Simulation summary

Compound, Space group, Case, Theory, Volume [Å³ per atom], expt.
gamma''-NbNi3, "I4/mmm, #139", under uniaxial strain of +1% in the [001] direction, r2SCAN+rVV10, 12.0, unstrained NbNi3 (I4/mmm): volume 12.14 Å³/atom (diffraction)
VPdPt2, "P4/mmm, #123", -, SevenNet-0 (machine-learned potential), 15.0, -